Calculated properties

When a (11-20)-oriented Ti$_{4}$C$_{3}$N surface in R-3m (4.5 Å film) is calculated with PBEsol, the surface formation energy is 3.88 J/m^2.
We ran PBEsol on the Te$_\text{S}$ defect in a sheet of NbS$_{2}$ (1 in 24) and found that its cell parameter a is 3.334 Å, its separation of the outermost nuclei along the surface normal is 3.615 Å, its ⟨d⟩ from the doped site to its 3 NNs is 2.776 Å and its areal strain based on area per atom is 0.377 %.
Experimentally, Ba2LaNbO6 (C2/m) has a volume of 15.61 Å³/atom (300 K, diffraction). We ran PBE on Ba$_{2}$LaNbO$_{6}$ in C2/m and found that its cell volume per atom is 16.5 Å^3/atom.
When HfZrTiSiO8 in Imm2 is calculated with MACE-MPA-0 (machine-learned potential), the G$_{H}$ is 94.66 GPa, the Hill-averaged Young's modulus is 244.7 GPa, the largest normal-mode wavenumber at the simulation cell's Brillouin-zone center is 800.8 cm^-1, the ν (Hill average) is 0.292, the speed of sound (longitudinal, polycrystalline) is 7.404 km s⁻¹ and the aggregate shear-wave velocity V$_{S}$ is 4.010 km s⁻¹.
We ran PBEsol on a (100)-oriented HfWTe$_{8}$ surface in P422 (13.0 Å film) and found that its surface formation energy is 0.22 J/m^2.
When Bi in Im-3m is calculated with PBE (remark: doubtful), the average DOS within approximately ±0.4 eV of the Fermi level is 0.606 states/eV per atom.
We ran PBE on the (100) surface of SnSi in Pmma (4.2 Å film, hydrogen-capped) and found that its ionisation energy is 4.98 eV.
When Ta$_{2}$CuAl in Pmmm is calculated with PBE, the cell volume per atom is 15.9 Å^3/atom.